Calculated properties

Within rVV10, Sn2PtSSe5 in P3m1, no. 156 (at 4 GPa) is found to have a V/N of 22.6 Å3/atom. Within EAM (force field), B19 TiAu martensite (+1.5% biaxial strain in the (001) plane) is found to have a V/N of 18.1 Å3/atom. Experiment gives unstrained TiAu (Pm-3m) a volume of 17.23 Å³/atom (diffraction). Sr2GeO4 in Ama2 (-2% biaxial strain in the (010) plane) was studied in HSE06, where its theoretical direct band gap equals 4.924 eV. PH2F3 in Cmcm, no. 63 (at 1 GPa) was studied in rVV10, where its V/N equals 10.6 Å3/atom. LaFe2Ge2 in I4/mmm, no. 139 was studied in GAM, where its DOS near EF (about ±0.2 eV) equals 0.929 states/eV per atom. CdHg3SSe2Te in Cm, no. 8 was studied in HSE06, where its theoretical bandgap equals 0.32 eV. Within HSE06, TiSiO4 in F-43m is found to have a theoretical direct band gap of 6.186 eV. Within WC, Pt6CuSb in Fm-3m, no. 225 is found to have a DOS near EF (about ±0.2 eV) of 0.741 states/eV per atom. VCo5 in Cmmm, no. 65 was studied in PBEsol (remark: doubtful), where its magnetic moment equals 0.74 Bohr magnetons per atom. RbBa2O6At in R-3 was studied in HISS+SOC, where its V/N equals 18.2 Å3/atom. Within r²SCAN, Mg2Mn2SeTe3 in P-4m2 (remark: not the ground state) is found to have a hole effective mass mh* harmonically averaged over directions of 0.660 m_e and a maximum spin magnetic moment on a single atom of 4.544 Bohr magnetons. Within MACE-MPA-0 (machine-learned potential), Sn4PbSe5 in I4/m (at 4 GPa) is found to have a V/N of 26.2 Å3/atom. MgSbTe2Br in C2/m, no. 12 was studied in r²SCAN, where its V/N equals 32.3 Å3/atom. Within PBEsol, PbSn5Se6 in C2/m (+1.2% shear strain between [001] and [010]) (remark: without LO-TO splitting) is found to have an ω_max(Γ) of 144 cm⁻¹. Mg2YNbO6 in R3, no. 146 was studied in optB86b-vdW, where its theoretical bandgap equals 3.76 eV. Within HSE06, AgIn2Ga3S4Se4 in P2, no. 3 is found to have a ΔEf of -0.66 eV per atom. Ru2Ni in C2/c, no. 15 was studied in PBEsol, where its electrical resistivity at 300 K equals 26.0 uOhm cm. Within HSE06, BaSrO4 in Cmmm, no. 65 is found to have a theoretical bandgap of 4.23 eV. CaIn2P2 in R-3m, no. 166 was studied in PET-OMat-S (machine-learned potential), where its lowest zone-center optical phonon frequency (negative if imaginary) equals 60.77 cm⁻¹. SrCu2Sn2 in C2/m, no. 12 (+2% uniaxial strain along [001], other dimensions held) was studied in PBEsol, where its DOS near EF (about ±0.2 eV) equals 0.385 states/eV per atom, its elastic strain energy equals 3.186 meV/atom and its applied uniaxial stress (σ > 0 for tension) equals 2.446 GPa. Sc2HfRu3Si3 in Amm2 was studied in mBEEF, where its DOS near EF (about ±0.2 eV) equals 0.330 states/eV per atom. Within HSE06, Ta3Ni in P4/mmm, no. 123 is found to have a ΔEf of 0.00 eV per atom. Within LDA, HfTi2VN4 in P3m1, no. 156 is found to have a theoretical bandgap of 0.00 eV. Within rVV10, MgMn2O8 in P-3m1, no. 164 (remark: doubtful) is found to have a hole effective mass mh* harmonically averaged over directions of 2.520 m_e. Within MS2, Ca2PtSe in R-3m is found to have a theoretical bandgap of 0.88 eV. half-Heusler TaFeSb in F-43m, no. 216 was studied in r2SCAN+rVV10, where its V/N equals 17.2 Å3/atom. Within PBEsol+SOC, VCoAs in P4/nmm, no. 129 is found to have a DOS near EF (about ±0.4 eV) of 1.087 states/eV per atom. Within r²SCAN, NaAlSbH in P6_3mc, no. 186 is found to have a hole effective mass mh* harmonically averaged over directions of 0.281 m_e. Within HSE06, MgScTiCSn in Pmmm (+0.75% uniaxial strain along [010]) is found to have a lowest zone-center optical phonon frequency (negative if imaginary) of 124.8 cm⁻¹. InO in I4/mmm was studied in RPA@r2SCAN, where its ΔEf equals -1.53 eV per atom. Within PBEsol, Ga5N3PAs in Imm2, no. 44 is found to have an aggregate shear-wave velocity VS of 3.378 km/s and a Debye temperature (elastic) of 456.6 K. Within PBEsol, Ru3Rh in P6_3/mmc, no. 194 is found to have an electrical resistivity at 300 K of 8.4 uOhm cm.